Simulation summary

KCuZnTe2 (I-4m2, No. 119) by r2SCAN+rVV10 with independent particles and HSE06's gap, at long wavelengths -> independent-particle birefringence Δn in the long-wavelength limit 0.015, long-wavelength refractive index (IPA) 2.60
langasite-type Sr3Ga3NbSi2O14 by Boltzmann equation in r2SCAN -> r2SCAN BTE coherent share of κ_lat at room temperature 26.85 %, max/min LTC anisotropy at room temperature (DFT-r2SCAN + BTE) 1.58, r2SCAN phonon thermal conductivity κ_ph in the direction of poorest heat conduction at room temperature 1.59 W m⁻¹ K⁻¹, mean ratio of phonon line width to phonon frequency at room temperature (DFT-BTE, r2SCAN) 2.93 %, directionally averaged lattice thermal conductivity κ_L at room temperature from the r2SCAN phonon BTE 1.89 W m⁻¹ K⁻¹
BaCaCd4 (P6/mmm, No. 191) by anisotropic Eliashberg theory in PBEsol -> superconducting critical temperature T_c (anisotropic Migdal–Eliashberg) 1.1 K
RbBiO2 (C2/c, No. 15) by r²SCAN -> magnetic moment 0.0 μ_B/atom
Ca3Au2Bi (P-3m1, No. 164) by r2SCAN+rVV10 -> bulk modulus B_0 45 GPa
Zr2CAs (P63/mmc), (10-12) surface by GGA-PBEsol -> specific surface energy 1.9 J/m^2
Sc3CuAl3Ge2 (P-62m, No. 189) by r²SCAN -> minimum over directions of the phonon-limited resistivity ρ at room temperature (r2SCAN, with SOC correction if any) 27.79 uOhm cm
breyite (CaSiO3) by r²SCAN -> magnetic moment 0.0 μ_B/atom
MgFeAl6Si2O12(BO3)2 (Pmc2_1, No. 26) by Meep, on r2SCAN+U with the gap of HSE06 -> wire-grid PER at 193 nm 0.7 dB, transmittance of the wire-grid polariser at a wavelength of 193 nm 92 %
Tc2MnGe (Fm-3m) by r²SCAN -> formation energy per atom -0.2 eV atom⁻¹
BaMo3O10 (P2_1/c, No. 14), (100) surface by r2SCAN+U -> VBM depth below vacuum 7.6 eV
Ba8Gd4Cu12O27 (C2/m, No. 12) by r2SCAN+U -> largest atomic magnetic moment 6.89 μ_B, magnetic polarization J 0.00 T, Fermi-level spin polarization magnitude 0.00 %, E(lowest non-FM order) − E(FM) -74 meV per magnetic atom
Ba3Ta4O12 (Im-3m, No. 229), temperature: 300 by Boltzmann equation in PET-MAD, on a structure that the potential relaxed and DFT didn't (remark: without scattering by electrons; metallic, and in good metals electrons carry most of the heat; the lattice part leaves out scattering by electrons, so may be too high) -> mean phonon thermal conductivity κ_ph at room temperature from the Peierls-Boltzmann equation with a learned interatomic potential 12.82 W m⁻¹ K⁻¹, largest eigenvalue of the κ_l tensor at room temperature (MLIP + BTE) 12.82 W m⁻¹ K⁻¹, smallest eigenvalue of κ_lat (ML potential, phonon BTE, T = 300 K) 12.82 W m⁻¹ K⁻¹, max-to-min anisotropy ratio of the phonon thermal conductivity at room temperature from BTE calculations with a machine-learned force field 1.00, Tr(κ_L)/3 of the isotope-pure crystal at room temperature from the phonon Boltzmann equation with an ML interatomic potential 12.88 W m⁻¹ K⁻¹, κ_L along a at room temperature (MLIP, BTE) 12.82 W m⁻¹ K⁻¹
Sr3In2P4 (Pnnm) by derived from AMSET without the carriers' screening of phonons (r2SCAN's bands fitted to HSE06's, with spin-orbit coupling), and from the phonons' Boltzmann equation (r2SCAN+rVV10) -> figure of merit zT at 600 K and optimal hole doping, with κ_l scaled from its 300 K value 0.212
MnGe (P2_13, No. 198) by r2SCAN+DMFT at 600 K with a fixed double counting -> DMFT luminous transmittance of a 10 nm thick metallic film 20 %, band gap in the paramagnetic state (DMFT optics) 0.0 eV, DMFT optical spectral weight below 0.5 eV relative to band theory 97 %, DMFT-calculated linear absorption coefficient for 5000 nm light 20.1 per μm, reflectance at a wavelength of 5000 nm from dynamical mean-field theory 78 %, share of incident solar energy absorbed by a flat surface in DMFT 46.8 % [lab value: band gap = 0 eV (a metal, no gap)]
ErMn6Sn6 (P6/mmm, No. 191) by r2SCAN+DMFT at 600 K with a fixed double counting, paramagnetic, from the conductivity under 0.5 eV -> DMFT plasma frequency from the optical conductivity below 0.5 eV 3.24 eV
Sr2MnSbO6 (I4/m, No. 87) by r²SCAN -> largest atomic magnetic moment 3.25 μ_B, magnetic polarization J 0.37 T, E(lowest non-FM order) − E(FM) 7 meV per magnetic atom
Ba3FeMoO7 (I4mm) by r2SCAN+U -> bulk modulus B_0 105 GPa
La2MgGeO6 (R-3) by r²SCAN -> cell volume per atom 12 Å3/atom
Ba2S (P4/nmm, No. 129), (001) surface by r²SCAN -> specific surface energy 0.3 J/m^2
BaY2MgO5 (Pnma), temperature: 300 by r²SCAN -> highest principal lattice thermal conductivity (LTC) at room temperature from an r2SCAN phonon BTE calculation 4.82 W m⁻¹ K⁻¹, isotope-pure κ_ph at room temperature, averaged over directions (BTE, r2SCAN) 4.28 W m⁻¹ K⁻¹, four-phonon scattering rate of heat-carrying phonons normalized to their total rate at room temperature (Boltzmann equation, r2SCAN functional) 5.4 %, cutoff MFP giving half of the total lattice thermal conductivity at room temperature by the BTE with the r2SCAN meta-GGA 48.2 nm, κ_ph,a (300 K, r2SCAN BTE) 4.05 W m⁻¹ K⁻¹, b-axis lattice thermal conductivity at room temperature from the Boltzmann transport equation with r2SCAN 4.82 W m⁻¹ K⁻¹
ZnFeGe2O6 (C2/c, No. 15) by r2SCAN+U (remark: without scattering by spins) -> r2SCAN+U phonon thermal conductivity in the a direction at room temperature from Boltzmann transport theory 4.50 W m⁻¹ K⁻¹, lattice contribution to the thermal conductivity along b at room temperature (Peierls–Boltzmann equation, r2SCAN with a Hubbard U correction) 4.11 W m⁻¹ K⁻¹, lattice thermal conductivity along the c axis at room temperature (BTE, r2SCAN+U) 5.95 W m⁻¹ K⁻¹, maximum directional κ_L at room temperature from the r2SCAN+U phonon Boltzmann transport equation 7.23 W m⁻¹ K⁻¹, average κ_L at room temperature without isotope scattering (r2SCAN+U, phonon BTE) 5.10 W m⁻¹ K⁻¹
HfNiGe (Pnma, No. 62) by GGA-PBEsol -> volumetric mass density 11.51 g/cm^3, decomposition energy (negative if stable) -63 meV/atom, DOS(E_F) 0.15 per eV per atom
Sn5O6 (P2_1/c, No. 14) by r2SCAN+rVV10 -> magnetic moment 0.0 μ_B/atom